Simulation summary

| compound | space group | case | functional | remark | result | experiment |
|---|---|---|---|---|---|---|
| La2ScO2 | I4/mmm | - | MACE-MPA-0 (machine-learned potential) | doubtful: it relaxed to a cell whose proportions differ from the given one's by over 8% | VRH shear modulus G 12.55 GPa; Hill Young's modulus EH 33.73 GPa; C11 73.71 GPa; C12 24.10 GPa; C13 21.71 GPa; C33 48.45 GPa | - |
| TiRh7 | Fm-3m | +1% isotropic strain within the (110) plane | r²SCAN+SOC | - | strain energy 4.738 meV/atom; average in-plane normal stress (+ tensile, − compressive) 5.410 GPa | - |
| PdTa2Ge2 | C2/m | in the NiTa2Ge2 lattice | LDA | - | N(E) within ~0.2 eV of EF 0.281 states/eV per atom | - |
| TlScF6 | R-3 | - | SCAN | doubtful | hole effective mass mh* harmonically averaged over directions 5.545 mₑ | - |
| In3AlN2As2 | Cm | - | PBEsol | - | mean atomic volume 19.5 Å^3/atom | - |
| Zr3PdNi3As4 | Pm | - | PBEsol | - | mean atomic volume 16.2 Å^3/atom | - |
| Ti2VTe4 | P-1 | +1.6% isotropic strain within the (001) plane | r2SCAN | doubtful | strain energy 3.609 meV/atom; average in-plane normal stress (+ tensile, − compressive) 1.428 GPa | - |
| ordered Sn0.5Ge0.5 | Amm2 | -1.5% uniaxial deformation along [100] | LDA | - | calculated energy gap 0.00 eV | - |
| LaPd4Al | Cmmm | - | PBEsol | - | calculated energy gap 0.00 eV | - |
| Hf3TaSiGe | Ama2 | - | HSE06 | doubtful: it includes the strain energy of another functional's geometry | formation energy -0.72 eV/atom | - |
| MnCo2Pd8 | C2/m | - | MACE-MPA-0 (machine-learned potential) | - | VRH shear modulus G 59.48 GPa; Hill Young's modulus EH 158.6 GPa; ν_VRH 0.333; longitudinal acoustic velocity (polycrystalline average) 4.749 km/s; vt (polycrystal) 2.376 km/s; elastic Debye temperature θD 324.1 K | - |
| C10H6O6 | C2/c | external pressure of 1 GPa | evGW0@r²SCAN | - | calculated energy gap 4.88 eV | - |
| Zr2Mo3WO16 | P1 | +1% biaxial strain parallel to (001), zero out-of-plane strain | r2SCAN | - | mean nearest-neighbor separation 1.838 Å; minimum distance from W to its nearest neighbors 1.716 Å; longest W bond length in the first coordination shell 2.053 Å | - |
| GdAgO2 | P63/mmc | - | r2SCAN | - | net spin moment 1.75 μB/atom | - |
| Mn3Cu2Ag3 | Immm | - | PBEsol | - | mean atomic volume 14.4 Å^3/atom | - |
| Co5AlSi4 | P4/mmm | - | PET-OMat-S (machine-learned potential) | - | lowest Γ-point phonon frequency excluding acoustic modes (imaginary reported as negative) 79.31 cm^-1 | - |
| ZrCo5 | Cmmm | - | EAM (force field) | - | elastic Debye temperature θD 370.1 K | - |
| C2H8NO2P | P21/c | - | r²SCAN+D3(BJ)-ATM | - | calculated direct gap Eg,dir 6.045 eV | - |
| ordered In0.75Al0.25P | Cmmm | - | SCAN+rVV10 | - | calculated energy gap 0.00 eV | In0.75Al0.25P (alloy, P63mc): band gap 2.05 eV (nanostructure, 300 K, cathodoluminescence) |
| Sr12Ag2MgIn | Cmmm | - | PBEsol | - | N(E) within ~0.4 eV of EF 1.010 states/eV per atom | - |
| MgNi2TaO6 | R3 | - | r2SCAN | - | density 6.842 g/cm³; mean nearest-neighbor separation 1.966 Å; a 5.043 Å; lattice parameter c 13.84 Å; mean Ni-site bond distance (CN = 6) 2.014 Å | - |
| Ir4Rh4Zn4Al3Ga | P-42m | - | HSE06 | - | calculated energy gap 0.00 eV | - |
| chromium sulfide bromide (CrSBr) | Pmmn | - | HSE06 | - | calculated energy gap 1.63 eV | band gap 1.54 eV (FeOCl-type layered, scanning tunnelling spectroscopy) |
| Hg2Zn3Se4Te | R3m | external pressure of 6 GPa | HSE06 | - | volumetric change -8.703 % | - |